Computed values

With GGA-PBEsol, we obtain for a neutral Ga vacancy (site 3 of 3) in Ga4N3P [Pmn21] (32-atom cell) (remark: doubtful: the moment doesn't fit the electron count, so bands are partly filled on this k-mesh) a net spin moment of the cell of 1.778 μB and a largest spin moment on one atom of 0.459 μB.
With r²SCAN+D3(BJ), we obtain for a neutral native H interstitial in AgCN4H4 [P-1] (40-atom cell) (remark: doubtful: differences from other cells or methods may come from unequal k-meshes, smearings or other settings) a largest spin moment on one atom of 0.224 μB.
With HSE, we obtain for Cu3P2O8 [R3] (remark: not the ground state) a calculated gap between filled and empty levels of 3.355 eV and a largest spin moment on one atom of 0.780 μB. Experiment gives Cu3P2O8 (P-1) an ordered moment of 0.68 μB (for Cu).
With LDA, we obtain for a Co substitutional on Ni (site 1 of 2) in Ni6AgIn4Bi [Imm2] (1 in 18) a density of states within about 0.4 eV of the Fermi level of 0.615 states/eV per atom.
Calculations on TiNbC(11-20) surface [R3m] (6.2 Å film) with AM05 yield a density of states within about 0.2 eV of the Fermi level of 0.991 states/eV per atom.
With SOGGA, we obtain for Sr2In3(100) surface [Fdd2] (11.3 Å film) a work function of 3.04 eV.
With N12, we obtain for neutral P on the Ru site (4-fold site) in ZrRu6P4 [P-6m2] (33-atom cell, from the pure elements) (remark: doubtful: it includes the strain energy of another functional's geometry) a defect formation energy of 2.97 eV.
Calculations on a freestanding sheet of ScSbSe2Te [Cm] (1 layer) with rVV10 (remark: doubtful) yield an electron affinity of 4.67 eV.
Calculations on AlGeP(11-20) surface [P3m1] (7.8 Å film) with HSE yield an ionization energy of 5.45 eV.
Calculations on CuBiS2(100) surface [Fdd2] (9.5 Å film) with HISS yield a calculated smallest direct gap of 1.779 eV. Experimentally, bulk CuBiS2 (Pnma) has a band gap of 1.65 eV.
Calculations on RhGe4(10-10) surface [P3121] (14.3 Å film) with HSE (remark: doubtful: it includes the strain energy of another functional's geometry) yield a surface energy of 1.09 J/m2.
Calculations on FrVTe2 [C2/c] with r²SCAN yield a largest spin moment on one atom of 2.097 μB.
Calculations on a neutral missing La atom in Sr2LaMn2O7 [I4mm] (48-atom cell, from the pure elements) with HSE (remark: doubtful: it includes the strain energy of another functional's geometry) yield a defect formation energy of 8.69 eV.
With r²SCAN+D3(BJ)-ATM, we obtain for a neutral missing Pt atom (10-fold site) in Pt5SnSb [P4/mmm] (28-atom cell) a density of states within about 0.4 eV of the Fermi level of 0.363 states/eV per atom.
Calculations on a neutral missing Al atom (next to 1 P and 3 Sb) in ordered Ga0.2Al0.8P0.2Sb0.8 [Cm] (30-atom cell, from the pure elements) with r²SCAN (remark: doubtful) yield a defect formation energy of 3.38 eV.
With r²SCAN, we obtain for MgTaRh2(100) surface [I4/mmm] (4.2 Å film) a mean distance to the nearest neighbour of 2.613 Å, a distance between the film's outermost nuclei of 3.049 Å and a shortest distance between two atoms of 2.521 Å.
Calculations on RbKAuAs [Ama2] with GGA-PBEsol yield an energy of formation of -0.47 eV/atom.
With LDA, we obtain for the (11-20) surface of Ti2NSb [P63/mmc] (8.0 Å film) a work function of 4.10 eV.
With BEEF-vdW, we obtain for a P substitutional on Te in HfZrCTe [P63mc] (1 in 8) a density of states within about 0.4 eV of the Fermi level of 0.235 states/eV per atom.
With GGA-PBEsol, we obtain for ordered Sn0.2Ge0.8Se0.8Te0.2(11-20) surface [R3m] (6.0 Å film) a surface energy of 0.42 J/m2.
Calculations on Br substituting for Cl in KO2Cl [Cmcm] (1 in 8) with HSE yield a substitution energy of 0.23 eV.
Calculations on a Pb substitutional on Sc (site 2 of 2) in YSc4In2N7 [C2/m] (1 in 8) with GGA-PBEsol (remark: doubtful: the moment doesn't fit the electron count, so bands are partly filled on this k-mesh) yield a net spin moment of the cell of 0.875 μB and a largest spin moment on one atom of 0.155 μB.
Calculations on VPt4Pd2 [C2/m] with SevenNet-0 (machine-learned potential) (remark: without LO-TO splitting) yield a top optical phonon of 187 cm-1.
Calculations on a Cl substitutional on O (site 2 of 3) in CsTaP2O8 [C2/m] (1 in 24) with r²SCAN+rVV10 (remark: doubtful: it includes the strain energy of another functional's geometry) yield a substitution energy of 3.45 eV.